orthorhombic AuEu (Cmcm), (001)-plane biaxial strain: +0.8% by PBEsol -> lattice parameter a 4.053 Å, lattice parameter b 11.19 Å, length of lattice vector c 4.556 Å, theoretical density 11.22 g/cc, average nearest-neighbor distance ⟨dNN⟩ 3.015 Å, minimum distance from Au to its nearest neighbors 2.913 Å
hexagonal lanthana (P-3m1) by PET-OMat-S (machine-learned potential) -> V/N 16.6 Å³/atom; vs measured: La2O3 (Ia-3): volume 18.62 Å³/atom (diffraction)
hexagonal tin monoselenide (P6_3/mmc) by rev-vdW-DF2 -> theoretical density 5.930 g/cc, average nearest-neighbor distance ⟨dNN⟩ 3.034 Å, lattice parameter a 4.119 Å, length of lattice vector c 7.534 Å, closest interatomic contact involving tin 3.034 Å; vs measured: SnSe (Pnma): density 6.17 g/cm³ (273 K)
NbRhAuZn (I-4m2) by PET-OMat-S (machine-learned potential) -> formation energy per atom -0.25 eV atom⁻¹
RbGdS2 (P63/mmc) by r2SCAN -> magnetic moment per atom 1.75 μ_B/atom
cubic InLi2Pr (Fm-3m) by PBEsol -> V/N 20.9 Å³/atom
rhombohedral Hf3O8Ti (R-3m), pressure: 16 GPa by WC -> CBM effective mass 1.98 m_0
Hf8W (I4/mmm) by vdW-DF3-opt1 -> V/N 20.6 Å³/atom
tetragonal Ag5MgSr (I-4m2), (001)-plane biaxial strain: -1% by HSE06 -> theoretical E_gap 0.00 eV
orthorhombic Ga5NiPdSr (Imm2), under +6.75% shear between [100] and [001] by r2SCAN -> D(E) averaged from about 0.2 eV below to about 0.2 eV above EF 0.280 states/eV per atom
D019 InTi3 by LDA -> D(E) averaged from about 0.2 eV below to about 0.2 eV above EF 1.058 states/eV per atom
trigonal Al2B6N5P3 (P3m1), uniaxial [1-100] strain of -1% by HSE06 -> theoretical lowest direct band-gap energy E_dir 1.812 eV, median optical transition energy E_med 8.490 eV